1. KNaBeF4 (space group #173): vdW-DF-cx calculated band gap 6.4 eV
2. NiCu2 (space group #225): DFT-LDA formation energy 0.6 eV/atom
3. FePd (space group #194), (0001) in-plane biaxial strain of -1%: GGA-PBE magnetic moment 1.6 μB/atom [expt.: unstrained Fe0.5Pd0.5 (alloy, Fm-3m): saturation moment per atom = 1.586 μB]
4. Zr2SiPb (space group Pmn21), -1% uniaxial strain along [010]: GGA-PBEsol energy relative to the unstrained cell 0.669 meV/atom, uniaxial stress, positive in tension -1.008 GPa
5. WZr3Si4 (space group #6), with the lattice vectors of WTi3Si4: r²SCAN calculated band gap 0.0 eV
6. CdZnO2 (space group P3m1), -0.5% biaxial strain in the (0001) plane: PET-MAD-S 1.6 (machine-learned potential) volume 14 Å³/atom
7. HfCoNiSi2 (space group #119), (001) in-plane biaxial strain of -0.8%: GGA-PBEsol calculated band gap 0.0 eV
8. bismoclite (BiOCl), ε = +2% along [001], all other strain components zero: PBE+D3(BJ) static dielectric constant 43